Computed values

Within EAM (force field), PtPdNi3 (Imm2) is found to have a VRH shear modulus G of 53.73 GPa, an E_Hill of 147.2 GPa, a Poisson's ratio (Voigt–Reuss–Hill average) of 0.369, a vL (polycrystal) of 4.512 km/s, a vt (polycrystal) of 2.053 km/s and an elastic Debye temperature θD of 297.3 K.
Within DFT (PBEsol), V6Ni3Pt (Amm2) is found to have an atomic volume of 12 Å³ per atom.
AlCl3 (R-3) (in the unit cell of CoCl3) was studied in HSE06 hybrid DFT, where its calculated band gap Eg equals 6.7 eV.
Ag2Al2S3Te (C2) was studied in PET-OMat-S (machine-learned potential), where its ΔHf equals -0.6 eV atom⁻¹.
Within rigid-ion Morse (force field), SrCaO2 (P-3m1) (remark: without LO-TO splitting) is found to have a highest optical phonon frequency at Γ of 595 cm⁻¹.
CsMg4N2As (P4/mmm) was studied in PET-MAD-S 1.6 (machine-learned potential), where its lowest zone-center optical phonon frequency (negative if imaginary) equals 23.07 cm⁻¹.
Ag2CuSbS4 (I-42m) was studied in DFT (PBEsol), where its density of electronic states g(E) within roughly 0.2 eV on either side of the Fermi level equals 0.153 states/eV per atom.
Ag7Zn3 (C2/m) (-1% (001) biaxial strain) was studied in r2SCAN meta-GGA, where its distance from silver to the furthest atom in its first coordination sphere equals 2.942 angstrom and its lattice strain Δd/d0 of the (001) planes equals 1.387 %.
Within DFT (PBEsol), Ni9ZnBi2 (P4/mmm) (on the lattice of Ni9ZnSb2) is found to have a single-crystal elastic constant C13 of 187.3 GPa, a single-crystal elastic constant C33 of 285.9 GPa, a single-crystal elastic constant C44 of 110.0 GPa, a largest local magnetic moment (spin contribution) of 0.196 μ_B, a Poisson's ratio (Voigt–Reuss–Hill average) of 0.330 and a vL (polycrystal) of 5.376 km/s.
As measured, V2O5 (Pmmn) has a volume of 12.65 Å³/atom (diffraction). V2O5 (P-1) was studied in rVV10, where its atomic volume equals 13 Å³ per atom.
Nb5Pt2 (I4/mmm) was studied in MACE-MPA-0 (machine-learned potential), where its bulk modulus B0 equals 193 GPa.
SiSn (F-43m) was studied in PBEsol+SOC, where its conduction-band effective mass equals 0.13 mₑ.